Computed values

Within revTPSS, InAlSb₂ [P4̄m2] (+1% biaxial strain in the (110) plane) is found to have a hole effective mass (harmonic mean over directions) of 0.093 m₀, a strain energy per atom of 1.184 meV/atom and an average in-plane stress (tensile positive) of 0.655 GPa.
Within HSE06@PBE, W₃MoO₁₂ [P4] (-1.5% biaxial strain in the (001) plane, other dimensions held) is found to have a theoretical smallest direct gap of 2.496 eV.
wurtzite ZnS [P63mc] (-0.5% biaxial strain in the (0001) plane) was studied in HSE06@PBE, where its theoretical smallest direct gap equals 3.227 eV. In the lab, unstrained ZnS (2H, P63mc) shows a band gap of 3.91 eV (2 K, gap at Gamma).
Within DFT (PBE), PbCdS₂ [P3m1] is found to have a theoretical smallest direct gap of 1.898 eV.
Within PBE+U, Au₂Zr₂MnF₁₄ [C2/m] is found to have a net magnetic moment μ of 0.26 Bohr magnetons per atom.
Within DFT (PBE), PbGe [I4̄m2] is found to have a ΔH_f of 0.29 eV per atom.
GeBiSbTe₄ [R3̄m] (-1% uniaxial strain along [1-100]) was studied in rVV10, where its electron effective mass m* equals 0.10 m₀.
Within r²SCAN+D4, trigonal Te (+2% biaxial strain in the (0001) plane) (remark: without LO-TO splitting) is found to have a maximum zone-center phonon frequency (no LO-TO splitting) of 142 cm⁻¹. In the lab, unstrained Te (P3221) shows a highest zone-centre phonon of 141 cm⁻¹ (Raman at room temperature).